Simulation summary

Crystal	Space group	Case	Method	Remark	Result	lab value
MgSiSb2	R3m	-	DFT (PBEsol)	-	crystallographic density D_x 4.045 g/cc; nearest-neighbor distance averaged over all atoms 2.604 Å; lattice parameter along the a axis 4.369 Å; lattice constant c 22.05 Å; mean Si-site bond distance (CN = 4) 2.665 Å	-
InMn₃N	Pm3̄m	-	DFT (PBEsol)	-	spin polarization around the Fermi energy -44.37 %; maximum local spin moment 1.086 μB	-
SnZrS₄	P2/m	at 1.5 gigapascals	DFT-LDA	without LO-TO splitting	maximum zone-center phonon frequency (no LO-TO splitting) 340 1/cm	-
GeSiN₂O	P2₁	-0.75% equibiaxial strain in (100)	revPBE+D3(BJ)-ATM	-	electron effective mass m* 0.43 m_e	-
Nb₂Ta₂C₃Si	R3m	-	revPBE	doubtful: it includes the strain energy of another functional's geometry	E_form -0.52 eV per atom	-
LiLaAg2	P4/mmm	+0.8% uniaxial strain along [110]	rSCAN	-	V/N 23.4 Å³ per atom	-
ZnMgO₂	R3̄m	[112̄0] axis strained uniaxially by +3%	r2SCAN meta-GGA	-	lattice constant c 29.17 Å; crystallographic density D_x 5.233 g/cc; nearest-neighbor distance averaged over all atoms 2.086 Å; minimum first-shell distance around O 2.080 Å; maximum first-shell bond length around oxygen 2.175 Å; avg. transverse strain ε_T -0.714 %	-
Cu₃BrI₂	Cm	Cm ordered phase	PET-MAD-S 1.6 (machine-learned potential)	-	E_form -0.34 eV per atom	-
ZnCd₂MgO₄	Pm	[001] axis strained uniaxially by +2%	DFT (PBEsol)	-	maximum first-shell bond length around magnesium 1.996 Å; avg. transverse strain ε_T -1.074 %	-
MgCoGeO4	Imma	+1% biaxial strain in the (010) plane	r2SCAN meta-GGA	-	maximum local spin moment 2.437 μB	-
MgAg₂GeS₄	I4̄	-	PET-MAD-S 1.6 (machine-learned potential)	-	G_Hill 14.93 GPa; Young's modulus E in the Hill approximation 41.06 GPa; elastic constant C11 67.84 GPa; elastic constant C12 49.26 GPa; elastic constant C13 48.19 GPa; elastic constant C33 64.17 GPa	-
HfGeSi₂O₈	I4̄m2	-3% equibiaxial strain in (001)	LAK	-	electron effective mass m* 0.41 m_e	-
RuPbN₂	R3m	-	r2SCAN+rVV10	-	electronic density of states near the Fermi level (within about 0.2 eV) 0.540 states/eV per atom; Fermi velocity averaged over the Fermi surface 2.467 10⁵ m/s	-
AlGa₃As₄	R3m	+4.5% axial strain along [11̄00] at fixed cross-section	DFT (PBEsol)	-	ΔE vs. the undeformed cell 17.58 meV/atom; uniaxial normal stress (compression negative) 5.428 GPa	-
WHfO₅	Pmn2₁	-	DFT (PBE)	-	electron effective mass m* 0.74 m_e	-
AgBGe	P6₃/mmc	-	PET-OMAD-S (machine-learned potential)	-	E_form 0.55 eV per atom	-
Hg₃SSeTe	P3m1	-	r2SCAN meta-GGA	-	lowest ω_opt(Γ) (< 0 if imaginary) 14.01 1/cm	-
Pu2C3-type yttrium sesquicarbide	-	+2.25% equibiaxial strain in (001)	RPBE+SOC	-	electronic density of states near the Fermi level (within about 0.4 eV) 0.364 states/eV per atom	-
cubic aluminum arsenide	-	+0.5% equibiaxial strain in (001)	WC	-	lowest ω_opt(Γ) (< 0 if imaginary) 351.2 1/cm	-
ZnMgGe₂O₆	R3	[112̄0] axis strained uniaxially by -1.6%	PBE+D3(BJ)	-	V/N 10.1 Å³ per atom	-
zinc-blende tungsten mononitride	-	-	DFT (PBE)	-	electronic density of states near the Fermi level (within about 0.2 eV) 0.905 states/eV per atom; Fermi velocity averaged over the Fermi surface 4.881 10⁵ m/s	-
Co₃CdO₄	Pm	-	PET-OMat-S (machine-learned potential)	not the ground state	V/N 13.4 Å³ per atom	-
HfTi3O8	Cmmm	-	HSE06 hybrid DFT	-	calculated energy gap 3.46 eV	-
InScN₂	P4/mmm	+1.5% axial strain along [001] at fixed cross-section	WC	-	electron effective mass m* 0.11 m_e	-
CuCs₂SbF₆	P4/mmm	at 10 gigapascals	DFT (PBEsol)	-	V/N 15.6 Å³ per atom	-
ZnCdSSe	Pm	+2% uniaxial strain along [010]	GLLB-SC	-	electron effective mass m* 0.14 m_e	-
V₂CN	P4/mmm	-	DFT-LDA	-	V/N 8.4 Å³ per atom	-
ZnMgSSe	Pmm2	+2% axial strain along [001] at fixed cross-section	PBEsol+SOC	-	electron effective mass m* 0.16 m_e	-
ScSb₃Se₂Te₄	-	sheet	HSE06 hybrid DFT	-	calculated energy gap 1.24 eV	-
wurtzite boron nitride	-	-	MS2	doubtful: it includes the strain energy of another functional's geometry	E_form -1.27 eV per atom	formation enthalpy -1.364 eV/atom (powder, 298.15 K, fluorine bomb calorimetry)
InCuAgPt	Pmmm	-	DFT (PBEsol)	-	V/N 15.7 Å³ per atom	-
VHI	P63/mmc	-	MACE-MPA-0 (machine-learned potential)	without LO-TO splitting	maximum zone-center phonon frequency (no LO-TO splitting) 1986 1/cm	-